* Hf3 O1 (R-3c), (11-26) surface: r2SCAN meta-GGA vacuum work function 3.44 eV
* ordered CuGaTe$_{1.5}$S$_{0.5}$ (C2): AMSET without the carriers' screening of phonons (r2SCAN's bands fitted to HSE06's, with spin-orbit coupling) AMSET-predicted Seebeck coefficient α at n$_h$ = 10¹⁹ cm⁻³ and T = 600 K 376 μV/K, inverse hole lifetime due to polar phonons in the impurity-free crystal at 600 K 43.5 per ps, polar optical phonon (POP) fraction of intrinsic hole scattering at 600 K 92 %, AMSET p-type PF_best/PF_worst at 600 K and the optimal doping for the best axis 1.2
* Bi2 S2 Se1 (Pnma): HSE06 hybrid DFT computed smallest direct gap 1.63 eV
* Bi16 O25 (I-42m): r2SCAN with the gap of HSE06, with independent particles extinction coefficient k of the film at 365 nm 0.25, index of refraction of the film at 365 nm 2.76
* Fe2 Ga3 Mn4 (I4/mmm): r2SCAN meta-GGA ΔE$_f$ -0.10 eV per atom
* As1 Co1 O3 Sc1 Sr2 (P4/nmm): r2SCAN meta-GGA (remark: the magnetic order is undecided) net spin moment 0.07 Bohr magnetons per atom
* ordered PbSe$_{0.5}$S$_{0.5}$ (R-3m): r2SCANh computed E$_g$ 1.01 eV [observed: PbSe0.5S0.5 (alloy, Fm-3m): band gap = 0.33 eV (300 K)]
* Al1 In1 Te3 (Cc): a learned potential, harmonic, on a structure that the potential relaxed and DFT didn't minimum optical mode frequency at Γ from a machine-learning force field (MLFF, imaginary modes negative) 39 cm^-1, highest zone-centre mode wavenumber from an ML force field neglecting LO/TO splitting 356 cm^-1, minimum phonon frequency over cell-doubling q-points with a machine-learned interatomic potential (negative values denote imaginary frequencies) 28 cm^-1, largest imaginary phonon frequency from a machine-learning potential (given as negative, 0 if none) 0 cm^-1, maximum phonon frequency (machine-learning potential) 372 cm^-1, mean phonon frequency ⟨ω⟩ (MLIP) 141 cm^-1
* La5 Li3 Nb2 O26 Ti6 (P2): r2SCANh mean atomic volume 12.3 A^3/atom
* ordered HgSe$_{0.5}$S$_{0.5}$ (P-4m2): DFT-LDA ΔE$_f$ -0.18 eV per atom
* Al2 Cu1 Ir1 (Cmme): isotropic Eliashberg theory in r2SCAN r2SCAN-based critical temperature within the isotropic Migdal–Eliashberg formalism 0.0 K
* In2 O7 V2 (Pnma): r2SCAN+U+rVV10 computed smallest direct gap 0.76 eV, computed fundamental gap including spin–orbit effects 0.67 eV
* cubic ZnO$_2$: r2SCAN meta-GGA BTE-calculated LTC along the a axis at 300 K using r2SCAN 12.86 W m-1 K-1, b-axis lattice thermal conductivity at 300 K from the Boltzmann transport equation with r2SCAN 12.86 W m-1 K-1, c-axis phonon thermal conductivity κ$_{ph}$ at T = 300 K (Boltzmann transport equation, r²SCAN meta-GGA) 12.86 W m-1 K-1, phonon mean free path at 50% cumulative lattice thermal conductivity at 300 K (BTE, r2SCAN) 51.2 nm, directionally averaged lattice thermal conductivity κ$_l$ at 300 K for a monoisotopic composition (Peierls–Boltzmann equation, r2SCAN) 13.15 W m-1 K-1, r2SCAN BTE 4ph share of heat-carrying phonon scattering at T = 300 K 5.7 %
* SrGa2As2 (P2/m), temperature: 300, bands: hse06, carriers: electrons, doping: 18: phonons at Γ and the response to a field (r2SCAN) static dielectric constant used in AMSET 17.4, effective POP energy 24 meV
* Na2ZnGeO4 (Pc): r2SCAN+rVV10 largest squared coupling factor of the longitudinal thickness mode 14.2 %, maximum longitudinal piezoelectric strain coefficient 19.8 pC/N, maximum longitudinal piezoelectric stress coefficient 1.02 C/m2, max. clamped-film piezoelectric constant e31,f 1.25 C/m2, maximum piezoelectric voltage constant g$_{33}$ 227.5 mV m/N, maximum energy harvesting figure of merit e$_{31}$,f²/ε 23.2 GPa
* AgGaAl2As2Te2 (P-4m2), carriers: electrons: a thermal average over PBEsol's bands (fitted to HSE06's, with spin-orbit coupling) conduction-band conductivity mass m*$_σ$ based on HSE06 band energies 0.145 m_0